* InAlTeO6 (P312): DD-r²SCANH with spin-orbit coupling calculated band gap Eg 5.3 eV
* NaAg3Ge2O6 (C2/m): r²SCAN calculated band gap Eg 0.9 eV
* strontium bismuth oxide (Sr4Bi6O13) (Amm2), no spin: HSE calculated band gap Eg 3.2 eV
* lead bismuth copper oxide (PbBiCu3O4) (P2/c): HSE calculated band gap Eg 1.7 eV
* yttrium bismuth oxide (YBiO3) (R3c): DD-r²SCANH with spin-orbit coupling calculated band gap Eg 4.5 eV; vs experimental value: YBiO3 (defective fluorite-type cubic, Fm-3m): smallest direct gap = 3.6 eV (film, spectroscopic ellipsometry and optical transmission)
* open-framework Si (Si24): HSE calculated band gap Eg 1.0 eV; vs experimental value: band gap = 1.29 eV (powder, optical absorption edge)
* BaCa2(O2)3 (P-1): HSE calculated band gap Eg 5.0 eV
* Sr3TeS2 (Immm): HSE calculated band gap Eg 2.6 eV
* erbium copper zinc oxide (ErCuZn2O4) (P-3m1): HSE (remark: 4f levels left out) calculated band gap Eg 2.9 eV
* Ba2O(N3)F (C2/c): HSE calculated band gap Eg 5.0 eV
* Na3Sn2GeP3 (P31m): HSE calculated band gap Eg 1.0 eV
* barium lead titanium oxide (Ba2PbTiO6) (Fm-3m): r²SCAN+rVV10 calculated band gap Eg 2.0 eV
* V3Pd22In7 intermetallic (Fmmm): r²SCAN calculated band gap Eg 0.0 eV
* Zn2O(CN2) (P-4m2): HSE calculated band gap Eg 3.6 eV
* ordered In0.5Al0.5P (Cm): HSE calculated band gap Eg 2.3 eV; vs experimental value: In0.5Al0.5P (alloy, F-43m): smallest direct gap = 2.61 eV (film, 6e+17 carriers per cm³, p-type cladding layer in laser structure, photoreflectance)
* copper indium hafnium selenide (CuInHfSe3) (Cmcm): HSE calculated band gap Eg 1.1 eV